DFT results

Measurements on Ge0.25Si0.75 (diamond-type random alloy, Fd-3m) find a highest zone-centre phonon of 502 cm⁻¹ (film, 300 K, Raman scattering). We ran Tersoff (force field) on ordered Ge0.25Si0.75 (P-6m2) (-0.75% biaxial strain in the (11-20) plane) (remark: without LO-TO splitting) and found that its top optical phonon is 530 cm-1.

We ran PBE+D3(BJ) on LiInO2 (P4/nmm) (remark: without LO-TO splitting) and found that its top optical phonon is 701 cm-1.

We ran revPBE on lanthanum scandate (P3m1) (at 2 GPa) (remark: doubtful) and found that its hole mass (harmonic mean over directions) is 1.934 m_e.

We ran PET-OMat-S+D3(BJ) (machine-learned potential) on As3 Ga5 In1 Sb3 (P3m1) and found that its bulk modulus is 55 GPa.

When ordered Si2.5Ge0.5N4 (Pm) (+0.75% biaxial strain in the (001) plane) is calculated with SevenNet-l3i5+D3(BJ) (machine-learned potential), the volume is 11 Å³/atom.

We ran PBE on rutile tin dioxide (P42/mnm) (at 8 GPa) and found that its hole mass (harmonic mean over directions) is 1.471 m_e.

When a two-dimensional structure of molybdenum ditelluride (+1.2% uniaxial strain along a shortest lattice vector) is calculated with PBEsol, the electron affinity is 3.8 eV.

We ran LDA on In5P2Sb3 (Imm2) (+1% uniaxial strain along [010]) and found that its energy relative to the unstrained cell is 0.657 meV/atom and its uniaxial stress, positive in tension is 0.698 GPa.

When Cu1 Mn1 O2 (C2/m) at ambient pressure is measured, the volume is 11.38 Å³/atom (diffraction). We ran CHGNet 0.3.0 (machine-learned potential) on Cu1 Mn1 O2 (P-1) (at 4.5 GPa) and found that its volume is 12 Å³/atom.

When Gd2Si3N4O3 melilite is calculated with PBE+U, the largest spin moment on one atom is 6.850 μB.

When Co5 Fe6 Mn1 (Pmmm) is calculated with PBEsol, the density of states within about 0.4 eV of the Fermi level is 0.912 states/eV per atom, the spin polarisation near the Fermi level is -29.14 % and the largest spin moment on one atom is 2.717 μB.

We ran PBE on Hf1 Li2 Ta1 (Pmm2) and found that its density of states within about 0.2 eV of the Fermi level is 0.658 states/eV per atom and its mean Fermi velocity is 4.367 10⁵ m/s.

We ran SevenNet-0 (machine-learned potential) on platinum silicide (P213) (remark: without LO-TO splitting) and found that its top optical phonon is 260 cm-1.

We ran PBE0 on a two-dimensional structure of Bi1 Ge1 In1 Te4 (-0.5% biaxial strain in its plane) (remark: doubtful: the k-points may have missed a band edge, or a crossing of bands) and found that its calculated band gap is 1.4 eV.

We ran SevenNet-0 (machine-learned potential) on Sr2HfRuO6 (P4/mmm) and found that its bulk modulus is 157 GPa.

We ran revTPSS on CsCl-type ZrRh and found that its energy of formation is -0.7 eV/atom.

We ran PBEsol on ordered Hg0.25Zn0.75Se0.5Te0.5 (Pmm2) (+0.5% uniaxial strain along [100]) and found that its lattice constant a is 4.232 Å, its lattice constant b is 4.231 Å, its lattice constant c is 11.93 Å, its density is 6.294 g/cm³, its mean distance to the nearest neighbour is 2.540 Å and its shortest distance from Zn to its first shell of neighbours is 2.482 Å.

We ran PBEsol on As1 Li2 Nb1 O6 (R3) (+1.5% uniaxial strain along [0001]) and found that its energy relative to the unstrained cell is 0.569 meV/atom and its uniaxial stress, positive in tension is 1.680 GPa.

When SnSi7 (R3) is calculated with MACE-MPA-0 (machine-learned potential), the volume is 20 Å³/atom.

We ran PBEsol on lautite (CuAsS) (Pnma) (+0.75% biaxial strain in the (001) plane) and found that its longest distance from S to its first shell of neighbours is 2.285 Å and its strain normal to the (001) plane is -0.906 %.

We ran rev-vdW-DF2 on CrVAs2Cl2 (P-6m2) (remark: doubtful) and found that its density of states within about 0.4 eV of the Fermi level is 0.639 states/eV per atom, its largest spin moment on one atom is 0.000 μB and its spin polarisation near the Fermi level is 26.99 %.

When Ca1 Eu1 Hg1 (Pnma) is calculated with PBE+U, the energy of formation is -0.4 eV/atom.

We ran LDA on Ti2MoN3 (Immm) (remark: doubtful: it includes the strain energy of another functional's geometry) and found that its energy of formation is -1.6 eV/atom.

When Nb1 Ru2 Ti1 (P4/mmm) (-0.75% uniaxial strain along [110]) is calculated with PET-OMat-S (machine-learned potential) (remark: without LO-TO splitting), the top optical phonon is 291 cm-1.

We ran PBEsol on Ti3Ge (Pm-3n) and found that its energy of formation is -0.5 eV/atom.

We ran PBEsol on YLuAl2O6 (R3) (remark: doubtful: it includes the strain energy of another functional's geometry) and found that its energy of formation is -3.3 eV/atom.

When ordered InP0.6As0.4 (I-4m2) (-1% uniaxial strain along [100]) is calculated with PBE, the lattice constant c is 30.36 Å, the density is 4.922 g/cm³, the mean distance to the nearest neighbour is 2.602 Å, the shortest distance from P to its first shell of neighbours is 2.587 Å, the longest distance from P to its first shell of neighbours is 2.596 Å and the mean transverse strain is 0.272 %.

When SnS (Pnma) is measured, the volume is 24.19 Å³/atom (diffraction). We ran rVV10 on α-tin monosulfide and found that its volume is 26 Å³/atom.

When Cr1 Hf1 (P-6m2) is calculated with PBEsol, the energy of formation is 0.5 eV/atom.

We ran HSE06 on ordered AlTe0.5Se0.5 (R3m) and found that its calculated band gap is 1.6 eV.

We ran r2SCAN on F7 Na1 Ni1 Zr1 (Cmcm) and found that its largest spin moment on one atom is 1.790 μB.

We ran r2SCAN on Cu1 Nb2 Ru1 (P4/mmm) (-2% uniaxial strain along [001]) and found that its mean transverse strain is 0.843 %.